GGA-PBEsol run on ordered Sc0.5In0.5N in P4/mmm, no. 123, under an applied pressure of 6 GPa finished: average volume per atom = 12 A^3/atom
LDA run on C15 TaV2 in Fd-3m, +2% biaxial strain in the (001) plane finished: average volume per atom = 14 A^3/atom; vs lab value: unstrained TaV2 (Fd-3m): volume = 15.29 Å³/atom (diffraction)
GGA-PBEsol run on ordered Ta0.5Nb0.5Ge in P-6m2, no. 187 finished: average volume per atom = 21 A^3/atom
AM05 run on GeMgN2 in P3m1, no. 156, +1.5% biaxial strain parallel to (0001) finished: average volume per atom = 13 A^3/atom
WC run on BrCsO3 in R3m, no. 160 finished: average volume per atom = 19 A^3/atom
LDA run on antifluorite Na2Se finished: average volume per atom = 24 A^3/atom; vs lab value: volume = 26.31 Å³/atom (diffraction)
LDA run on A-type La2O3, under an applied pressure of 6 GPa finished: average volume per atom = 15 A^3/atom; vs lab value: La2O3 (Ia-3) at ambient pressure: volume = 18.62 Å³/atom (diffraction)
PBEsol+D3(BJ) run on GaAl2P2As in P3m1, +2% biaxial strain in the (0001) plane finished: average volume per atom = 21 A^3/atom